{"compound": "3R-molybdenum(IV) telluride", "system": "2D slab, 1-layer", "method": "PW91", "calculated VBM–CBM gap [eV]": 1.09, "measured": "MoTe2 (phase not stated): optical gap 1.1 eV (monolayer, approximate optical transition energy)"}
{"compound": "ordered GaP0.4As0.6(100) surface", "space_group": "#44", "system": "3.9 Å thick film", "method": "PBEsol+D3", "remark": "doubtful: the k-points may have missed a band edge, or a crossing of bands", "calculated VBM–CBM gap [eV]": 1.75, "measured": "bulk GaP0.4As0.6 (alloy, F-43m): band gap 1.91 eV (300 K)"}
{"compound": "V2MnFe(110) surface", "space_group": "#123", "system": "6.0 Å thick film", "method": "PBE", "remark": "doubtful", "calculated VBM–CBM gap [eV]": 0.00}
{"compound": "TiSnSe4", "space_group": "#10", "method": "PBE", "calculated VBM–CBM gap [eV]": 0.00}
{"compound": "AlB3N4", "space_group": "#215", "method": "PBE+D3(BJ)", "calculated VBM–CBM gap [eV]": 3.64}
{"compound": "ordered In0.5Ga0.5N", "space_group": "#115", "method": "PBE0", "calculated VBM–CBM gap [eV]": 1.82, "measured": "In0.5Ga0.5N (alloy, wurtzite, P63mc): band gap 1.75 eV (film, 295 K, optical absorption)"}
{"compound": "In2GaSb2Bi", "space_group": "Imm2", "system": "(010) surface, 6.9 Å film", "method": "PBEsol", "calculated VBM–CBM gap [eV]": 0.00}
{"compound": "LiAg2", "space_group": "#10", "method": "PBEsol", "calculated VBM–CBM gap [eV]": 0.00}